Calculated properties

With DFT-PBE, we obtain for β-NbRu a volume of 16 Å³ per atom. In the lab, it shows a volume of 16.14 Å³/atom (diffraction). With r2SCAN+rVV10, we obtain for orthorhombic RbVO3 (space group Pbcm) an energy of formation of -2.6 eV per atom. Calculations on orthorhombic KSiON (space group Pca21) with DFT-r2SCAN yield a shear modulus of 48 GPa and a Young's modulus of 123 GPa. With r2SCAN+rVV10, we obtain for cubic Cs2TiBr6 (space group Fm-3m) a volume of 33 Å³ per atom. Calculations on PdCl2 (space group I4/m) with DFT-PBE yield a net moment of 0.0 μB per atom. Calculations on rhombohedral Cu2TiCl6 (space group R-3) with DFT-HSE06 yield a theoretical band gap of 2.0 eV. With DFT-r2SCAN, we obtain for tetragonal ZrIr4Be (space group I4/mmm) a volume of 14 Å³ per atom. With r2SCAN+D4, we obtain for triclinic AuTeS (space group P-1) an energy of formation of 0.1 eV per atom.